First-principles data

When HgLi8 [I4/mmm, No. 139] is calculated with r²SCAN-L (remark: doubtful: the k-mesh, or the interpolation on it, may be too coarse), the density of states within about 0.2 eV of the Fermi level is 0.394 states/eV per atom. We ran GAM on CdSnTe2 [P4/mmm, No. 123] and found that its density of states within about 0.2 eV of the Fermi level is 0.246 states/eV per atom, its mean Fermi velocity is 5.694 10⁵ m/s, its shear modulus (Hill average) is 17.31 GPa, its Young's modulus (Hill average) is 43.76 GPa, its elastic constant C11 is 53.66 GPa and its elastic constant C12 is 22.12 GPa. When Pd2Se3 [R-3, No. 148] is calculated with MS-PBEl, the density of states within about 0.2 eV of the Fermi level is 0.470 states/eV per atom. When CsNbCl3 [P63/mmc] (on the lattice of CsVCl3) is calculated with SCAN (remark: doubtful: a missing or small moment may come from starting with too little spin, or none), the density of states within about 0.2 eV of the Fermi level is 1.421 states/eV per atom. We ran hybrid DFT (HSE06) on GaPd2Sc3Zn3 [P-6, No. 174] (remark: doubtful) and found that its density of states within about 0.2 eV of the Fermi level is 0.437 states/eV per atom. We ran LDA (VWN) on PbCd2SnTe4 [Pmmm] and found that its density of states within about 0.2 eV of the Fermi level is 0.220 states/eV per atom. We ran r²SCAN+rVV10 on AgTi2 [I4/mmm, No. 139] and found that its density of states within about 0.2 eV of the Fermi level is 0.606 states/eV per atom and its mean Fermi velocity is 3.664 10⁵ m/s. We ran DFT (r2SCAN) on Ni [Pm-3n] and found that its density of states within about 0.2 eV of the Fermi level is 1.955 states/eV per atom, its spin polarisation near the Fermi level is -85.87 % and its largest spin moment on one atom is 0.759 μB. In the lab, Ni (Fm-3m) shows an ordered moment of 0.6 μB (for Ni, reduced to saturation at 0 K). When GeSe [P6_3/mmc, No. 194] (external pressure of 1 GPa) is calculated with DFT (r2SCAN), the density of states within about 0.2 eV of the Fermi level is 0.134 states/eV per atom. When BiO6Sr3 [R-3, No. 148] (+0.5% strain applied along the [0001] axis) is calculated with DFT-PBEsol (remark: doubtful: the average over energy may be far from the value at the Fermi level itself, and can even change the other way), the density of states within about 0.2 eV of the Fermi level is 1.126 states/eV per atom. We ran hybrid DFT (HSE06) on ordered MnSn0.5Ge0.5 [I4mm, No. 107] (under biaxial strain of +1% in the (001) plane) and found that its density of states within about 0.2 eV of the Fermi level is 0.214 states/eV per atom, its mean Fermi velocity is 2.572 10⁵ m/s, its energy relative to the unstrained cell is 1.606 meV/atom and its mean in-plane stress, positive in tension is 2.046 GPa. When ZrRh6Au2 [Immm] is calculated with DFT (LDA), the density of states within about 0.2 eV of the Fermi level is 1.296 states/eV per atom.